crystal & space group & case & measured & functional & remark & result \\
\hline
Ga3SeS2 & C2/m & +1.6% biaxial strain in the (010) plane, other dimensions held & - & HSE06@PBE & - & calculated band gap 1.94 eV \\
Fe2Co3Ni3 & P4mm & -0.5% uniaxial strain along [001] & - & PBEsol & - & density of states within about 0.2 eV of the Fermi level 0.805 states/eV per atom; spin polarisation near the Fermi level -52.13 %; largest spin moment on one atom 2.688 μB \\
PtSSe & - & 2D slab & - & WC & - & calculated smallest direct gap 1.728 eV \\
orthorhombic ordered W0.25Mo0.75Se2 & Pmm2, orthorhombic & - & - & r2SCAN+rVV10 & doubtful: it includes the strain energy of another functional's geometry & formation energy -0.71 eV per atom \\
orthorhombic Sn2Li3Pt3 & Pmm2, orthorhombic & - & - & PBE & - & density 10.77 g/cm³; mean distance to the nearest neighbour 2.713 Å; lattice constant a 3.033 Å; lattice constant b 9.081 Å; lattice constant c 4.722 Å; mean distance from the Li site to its first shell of neighbours 2.762 Å \\
monoclinic PbSnSSe & Pm, monoclinic & -2.25% strain applied along the [010] axis & - & LDA & - & energy relative to the unstrained cell 2.200 meV/atom; uniaxial stress, positive in tension -1.226 GPa \\
GaAl2In3Se4Te2 & - & 2D slab, uniaxial strain εxx = +0.75%, x ∥ shortest lattice vector & - & PBEsol & - & hole mass (harmonic mean over directions) 0.275 m_e; energy relative to the unstrained cell 0.300 meV/atom; uniaxial stress, positive in tension 0.407 N/m \\
cubic strontium titanium trioxide & Pm-3m, cubic & (111) in-plane biaxial strain of -1% & unstrained SrTiO3 (perovskite, Pm-3m): smallest direct gap = 3.75 eV (ellipsometry) & PBE & - & calculated smallest direct gap 2.184 eV \\
PdPtCo2O4 & C2/m & +3% biaxial strain in the (100) plane & - & r2SCAN & - & density of states within about 0.2 eV of the Fermi level 0.125 states/eV per atom \\
monoclinic ordered Sn0.5Ge0.5BiSbSe4 & P2, monoclinic & - & - & AM05 & - & calculated band gap 0.00 eV \\
orthorhombic strontium zirconium trioxide & Amm2, orthorhombic & - & SrZrO3 (Pnma): volume = 13.79 Å³/atom (diffraction) & PBEsol & - & volume 14.3 Å³ per atom \\
rhombohedral FeBi2ScO6 & R3, rhombohedral & +1.5% strain applied along the [0001] axis & - & optB88-vdW & not the ground state & largest spin moment on one atom 3.928 μB \\